DFT results

Nb3N2 (R-3c, rhombohedral) by a search for surface states (r²SCAN, from the crystal's gap and with no slab) (remark: with no slab calculated) => semilocal-DFT surface bandgap 0.00 eV
V2Ti (I4/mmm, tetragonal) by r2SCAN meta-GGA => D_calc 5.38 g cm⁻³, ΔE vs. competing phases -17 meV per atom, E_coh per atom 4.69 eV atom⁻¹, DOS(EF) 1.02 per eV per atom
Hg3Dy (P6_3/mmc, hexagonal) by r2SCAN meta-GGA => atomic volume 23 A^3/atom
Pt24PbCa7O48 (Cmmm, orthorhombic) by r2SCAN meta-GGA => atomic volume 12 A^3/atom
Zn4CaO5 (Cmc2_1, orthorhombic) by HSE06 hybrid DFT => calculated direct gap Eg^dir 3.01 eV
ReIn36Te17Se18 (P3m1, trigonal) by r²SCAN+rVV10 => atomic volume 32 A^3/atom
ZrCaGe2O7 (C2, monoclinic) by r2SCAN meta-GGA => atomic volume 13 A^3/atom
Sc7IrMo12O48 (P1) by r2SCAN meta-GGA => magnetic moment per atom 0.0 μB per atom
HfZr2Rh3 (Cmcm) by r²SCAN+rVV10 => magnetic moment per atom 0.0 μB per atom
MnGe53 (F-43m, cubic) by r2SCAN meta-GGA => formation energy from the elements 0.0 eV atom⁻¹
WTiSi (P-62m, hexagonal), no spin by r2SCAN meta-GGA => formation energy from the elements -0.5 eV atom⁻¹
Sc2Pt2O7 (Fd-3m, cubic) by HSE06 hybrid DFT => magnetic moment per atom 0.0 μB per atom
Mn3Ni2O8 (C2/m, monoclinic), (100) facet by DFT (PBEsol) => VBM depth below vacuum 5.3 eV
YBCO (Ba2YCu3O7) by r²SCAN+rVV10 => modulus of rigidity 69 GPa, E 176 GPa [experimental value: shear modulus = 63.1 GPa (corrected for porosity, extrapolated to 0 K, by ultrasonic pulse-echo measurement, on a polycrystal), Young's modulus = 189 GPa (orthorhombic, 300 K, TSMG-textured, AFM force spectroscopy)]
GdAu2 (I4/mmm) by r2SCAN meta-GGA => largest atom-resolved magnetic moment 7.09 μ_B, saturation magnetic polarisation Js 0.00 T, magnitude of the spin polarization at the Fermi level 0.00 %, energy by which FM order is favored over the best competing order -8 meV per magnetic atom
KMgAsO4 (R-3) by r2SCAN meta-GGA => magnetic moment per atom 0.0 μB per atom